DFT results

When monoclinic ordered Cd<sub>0.5</sub>Zn<sub>0.5</sub>Te in Cm is calculated with DFT-PBEsol, the D<sub>calc</sub> is 5.822 g/cm³, the average nearest-neighbor distance is 2.673 Å, the a is 14.69 Å, the lattice parameter b is 4.424 Å, the cell length c is 7.713 Å and the conventional unit-cell parameter β is 99.80 deg.

We ran DFT-PBEsol on the monoclinic yttrium niobate(100) surface in P2<sub>1</sub> (15.6 Å thick layer) and found that its valence band maximum below the vacuum level is 6.90 eV.

We ran DFT-PBE on the cubic Li<sub>2</sub>AgAl(110) surface in F-43m (8.8 Å thick layer) (remark: doubtful) and found that its DOS near E<sub>F</sub> (about ±0.2 eV) is 0.311 states/eV per atom.

We ran DFT-PBE on the rock-salt hafnium carbide(001) surface (18.6 Å thick layer) and found that its workfunction is 4.08 eV. In the lab, HfC (Fm-3m) shows a work function of 4.63 eV.

When hexagonal potassium peroxide in P-62m is calculated with DFT-PBE, the a is 7.130 Å and the cell length c is 5.140 Å.

When the orthorhombic calcium iodide(001) surface in Pnnm (11.4 Å thick layer) is calculated with DFT-r2SCAN, the valence band maximum below the vacuum level is 6.26 eV.

When the (11-20) surface of CdGeO3 in R-3c (5.3 Å film) is calculated with DFT-PBEsol, the valence band maximum below the vacuum level is 6.30 eV.

When the B4 magnesium oxide(11-20) surface (16.5 Å thick layer) is calculated with PW91 (remark: doubtful: it includes the strain energy of another functional's geometry), the surface energy γ is 1.37 J/m2. In experiments on MgO (Fm-3m), the mean surface energy is 1 J/m² (298 K, in vacuum or inert gas).